First-principles data

Calculations on NaTi₂O₄ in Imm2 with LAK yield a near-Fermi-level density of states (DOS, window half-width ≈ 0.2 eV) of 0.168 states/eV per atom. Calculations on Ru₉Ni in P6̄m2 with HSE06 (remark: doubtful: it includes the strain energy of another functional's geometry) yield a formation enthalpy of 0.05 eV atom⁻¹. Calculations on ZrTi₂N in Cmmm with HSE06 yield a near-Fermi-level density of states (DOS, window half-width ≈ 0.2 eV) of 0.267 states/eV per atom and an avg. Fermi velocity vF of 5.641 10⁵ m/s. Calculations on Hg₂Ge₂PAs₃ in P1 with PBEsol yield an average volume per atom of 24.4 A^3/atom. Calculations on IrPt₂Cu₃ in Pmmm (constrained to the CoPt₂Cu₃ lattice) with r2SCAN yield a ΘD (elastic) of 312.1 K. With LDA, we obtain for Hf₂V₃Os in R3̄m (remark: doubtful: it includes the strain energy of another functional's geometry) a formation enthalpy of -0.34 eV atom⁻¹. Calculations on perovskite SrFeO₃ (magnetic moments in a 120° spiral) with LDA yield a largest single-site spin moment (m_max) of 2.587 μB and an energy relative to the FM-initialized state of 235.5 meV per Fe atom. In experiments on SrFeO3 (perovskite, Pm-3m), the ordered moment is 2.7 μB (for Fe, 77 K, helical spin structure). With r2SCAN+rVV10, we obtain for PtAl in R-3m a formation enthalpy of -0.84 eV atom⁻¹. Experiment gives PtAl (P213) a formation enthalpy of -47.95 kcal/mol (298 K). Calculations on IrInF₆ in R3̄m with PBEsol yield a formation enthalpy of -1.73 eV atom⁻¹. Calculations on Zr₄GaSi in I422 (under 6 GPa) with HSE06 yield a near-Fermi-level density of states (DOS, window half-width ≈ 0.2 eV) of 0.577 states/eV per atom. Calculations on CsYbF₃ in Pm3̄m with HSE06+BSE yield an Eb^exc of the direct-exciton ground state of 1.077 eV, an optical gap (lowest bright exciton) of 8.396 eV, an absorption edge at α = 10 μm⁻¹ of 8.159 eV, a spectral reflectance at 589 nm of 5.772 %, an index of refraction n for 589 nm light of 1.633 and an index of refraction n for 193 nm light of 1.856. With PBEsol, we obtain for Pt₃IrGe₄ in C2/m a near-Fermi-level density of states (DOS, window half-width ≈ 0.2 eV) of 0.331 states/eV per atom, a Hill shear modulus of 51.09 GPa, a Young's modulus (Voigt–Reuss–Hill average) of 139.6 GPa, a Poisson's ratio (Voigt–Reuss–Hill average) of 0.366, a longitudinal wave velocity of the polycrystalline aggregate of 4.228 km s⁻¹ and a transverse acoustic velocity vT in polycrystalline form of 1.943 km s⁻¹. Calculations on Ta₃Nb₃In₂ in I4mm with MACE-MPA-0 (machine-learned potential) yield an average volume per atom of 19.0 A^3/atom. Calculations on CsPbH in P21/m with r2SCAN yield a me* of 0.12 m_0. Calculations on MoO3 in Cmcm (-0.8% biaxial strain in the (100) plane) with r2SCAN+rVV10 yield an average volume per atom of 12.0 A^3/atom. As measured, unstrained MoO3 (Pnma) has a volume of 12.69 Å³/atom (diffraction). With r2SCAN+D3(BJ), we obtain for C₁₀H₄Br₂N₄S₄ in P2₁/c an average volume per atom of 15.0 A^3/atom. When C10H4Br2N4S4 (P21/c) is measured, the volume is 15.41 Å³/atom (296 K, diffraction). Calculations on In₃GaTe₂Se₂ in R3m ((0001) biaxial strain, ε = +1.2%) with HSE06+D3 yield a calculated VBM–CBM gap of 0.45 eV. With PBEsol, we obtain for Mn₇Pd₉ in I4/mmm ((110) biaxial strain, ε∥ = +2.4%, ε⊥ = 0) (remark: not the ground state) a mean NN distance of 2.658 Å, a d_min(Pd–first shell) of 2.634 Å and a longest Pd–neighbour distance in the first coordination sphere of 3.319 Å. With HSE06, we obtain for MgHgZn3S5 in Imm2 a calculated minimum direct band gap of 2.464 eV. Calculations on LiNO₃ in R3̄c (uniaxial strain ε = +0.5% along [11̄00]) with PBEsol yield an average volume per atom of 9.5 A^3/atom. Calculations on Mo₃VS₈ in P6̄m2 ((0001) biaxial strain, ε = +0.75%) with HSE06+D3(BJ) yield a net spin moment of 0.08 μB/atom. With r2SCAN, we obtain for MgMnCoPt in F4̄3m (constrained to the MgMnRhPt lattice) an elastic constant C12 of 74.74 GPa, an elastic constant C44 of 78.00 GPa, a largest single-site spin moment (m_max) of 3.861 μB, a Poisson's ratio (Voigt–Reuss–Hill average) of 0.271, a longitudinal wave velocity of the polycrystalline aggregate of 4.088 km s⁻¹ and a transverse acoustic velocity vT in polycrystalline form of 2.292 km s⁻¹. With r2SCAN, we obtain for InFeGaF₆ in C2 (↑↑↓↓ spin order) a largest single-site spin moment (m_max) of 3.465 μB and an energy relative to the FM-initialized state of -0.04 meV per Fe atom. With r2SCAN+D3(BJ)-ATM, we obtain for C₄H₂N₄S₄ in C2/c (under 6 GPa) (remark: doubtful) a harmonic average of the effective mass of holes over crystal directions of 2.140 m_0.